- ordered MgSn0.5Si0.5O3 (R3, No. 146), using the Mg2GeSiO6 cell parameters: PBEsol0 calculated E_g^dir 6.407 eV
- K2BiSbO6 (Fm-3m, No. 225), at p = 9 GPa: PBE calculated E_gap 0.00 eV
- cuprous chromite (C2/m, No. 12), +1% equibiaxial strain in (001): CHGNet 0.3.0 (machine-learned potential) (remark: doubtful) volume per atom 11.6 Å3/atom [experiment: unstrained CuCrO2 (R-3m): volume 10.91 Å³/atom (diffraction)]
- LaLuO3 (P3m1), +1.5% biaxial strain in the (0001) plane, other dimensions held: GW (G0W0 from PBE) (remark: doubtful) calculated E_g^dir 5.541 eV [experiment: LaLuO3 (Pnma): optical gap 5.6 eV (at an unstated temperature, on a single crystal)]
- Nb3SnSe2S6, sheet: WC (remark: doubtful) average DOS within approximately ±0.2 eV of the Fermi level 0.452 states/eV per atom
- AuNiPdSn (P3m1, No. 156): PBEsol mean Fermi velocity ⟨v_F⟩ 3.838 10⁵ m/s
- IrCuAl6 (P-6m2, No. 187), at p = 5 GPa: revTPSS average DOS within approximately ±0.2 eV of the Fermi level 0.316 states/eV per atom
- CaGa6 (Pm-3m, No. 221): MACE-MPA-0 (machine-learned potential) wavenumber of the lowest-lying optical phonon at the Brillouin zone centre (negative if imaginary) -39.08 cm⁻¹
- ZrSnS4, sheet, uniaxial ΔL/L_0 = +0.8% along the in-plane direction orthogonal to a shortest lattice vector: r2SCAN ionization energy 6.92 eV
- GdNiSn (Pnma, No. 62): PBE+U lattice parameter a 7.259 Å, unit cell dimension b 4.505 Å, lattice constant c 7.701 Å [experiment: a = 7.237, b = 4.48, c = 7.683 Å (diffraction, on the paper's own axes)]
- trigonal K1.5Na0.5CrO4, ε_[0001] = -3%, uniaxial: HSE06 calculated E_gap 4.26 eV
- LiBeAs (P4/nmm), -1% uniaxial strain along [100]: GW (G0W0 from PBE) calculated E_gap 1.58 eV
- Pb3MgSnS5 (I4mm, No. 107): PET-OMAD-S (machine-learned potential) volume per atom 24.0 Å3/atom
- ordered Mg0.5Cd0.5Se0.25Te0.75 (Fmm2, No. 42): WC (remark: doubtful: it includes the strain energy of another functional's geometry) E_f -0.67 eV atom⁻¹
- ordered Mg0.5Hg0.25Zn0.25O (I4mm, No. 107): PBE E_f -1.62 eV atom⁻¹
- Ti2Co12P7 (P-6, No. 174): PBEsol E_f -0.83 eV atom⁻¹